Simulation summary

orthorhombic Bi₄ZnMgBa₄ (I222) / HSE06 / average distance from Zn to its 4 nearest neighbors: 2.878 angstrom
Mg3PtGa3Ge2 (P-62m), (10-10) surface, 17.5 Å film / MACE-MPA-0 (machine-learned potential) / specific surface energy: 0.67 J m⁻²
tetragonal InIr₂Hf (I4/mmm) / PBEsol / electronic density of states near the Fermi level (within about 0.2 eV): 0.228 states/eV per atom / average electron speed at the Fermi level: 8.751 10⁵ m/s / shear modulus (VRH average): 104.8 GPa / E_VRH: 271.8 GPa / elastic constant C11: 321.2 GPa / elastic constant C12: 159.9 GPa
monoclinic Ba₂CP₂Br₂ (C2/m) / PBEsol / transverse elastic wave velocity in the polycrystal: 1.319 km/s / Debye temperature from elastic constants: 140.1 K
monoclinic Au₂Ba₈P (C2/m) / HSE06 / electronic density of states near the Fermi level (within about 0.4 eV): 0.899 states/eV per atom
BaAu2Bi4 (P42/mnm) / rMGGAC / electronic density of states near the Fermi level (within about 0.4 eV): 0.425 states/eV per atom
trigonal VTiZrN₃ (P3m1) / PET-OMAD-S (machine-learned potential) / shear modulus (VRH average): 130.1 GPa / E_VRH: 334.9 GPa / elastic constant C11: 415.7 GPa / elastic constant C12: 149.3 GPa / elastic constant C13: 215.5 GPa / elastic constant C33: 373.2 GPa
tetragonal In₂PdRhLa (P4/nmm) / PBEsol (remark: without LO-TO splitting) / highest optical phonon frequency at Γ: 216 cm⁻¹
monoclinic Li₆P₂Te₇Se (Pm) / LDA (remark: doubtful: it includes the strain energy of another functional's geometry) / excess enthalpy over a mechanical mixture of Pmn21 Li₃PSe₄ and Pmn21 Li₃PTe₄: 5.027 meV atom⁻¹
rhombohedral W₃Nb₄ (R3̄m) / LDA / electronic density of states near the Fermi level (within about 0.4 eV): 0.854 states/eV per atom
tetragonal Zr₄HfC₄ (I4/m) / PBEsol / elastic constant C33: 449.6 GPa / elastic constant C44: 125.7 GPa / polycrystalline Poisson's ratio ν (Hill average): 0.207 / longitudinal wave velocity of the polycrystalline aggregate: 7.073 km/s / transverse elastic wave velocity in the polycrystal: 4.300 km/s / Debye temperature from elastic constants: 585.7 K
Pd2Te3 (R-3) / BEEF-vdW / electronic density of states near the Fermi level (within about 0.2 eV): 0.579 states/eV per atom
natisite-type TiNa₂GeO₅, neutral H in an interstitial position, 36-atom cell, from the pure elements / HSE06 (remark: doubtful: it includes the strain energy of another functional's geometry) / E_f: 1.65 eV
rhombohedral Ti₃HfC₂N₂ (R3̄m), neutral Hf-on-Ti antisite defect (next to 3 C and 3 N), 32-atom cell / HSE06 / electronic density of states near the Fermi level (within about 0.4 eV): 0.253 states/eV per atom
orthorhombic Zn₂CdMg₂O₅ (Imm2), Cu at the Zn position (site 1 of 2), 1 in 10 / r2SCAN+rVV10 (remark: doubtful: it includes the strain energy of another functional's geometry) / energy of substitution: 2.55 eV
CuTaO3 (C2/m), S substituting for O (next to 1 Cu and 2 Ta), 4.17% S / PBEsol0+SOC / computed largest eigenvalue gap in the neighborhood of the Fermi level: 3.342 eV / computed HOMO-LUMO energy gap ΔEHL: 3.342 eV [experiment: undoped CuTaO3 (R-3c): band gap 2.23 eV (powder, diffuse reflectance)]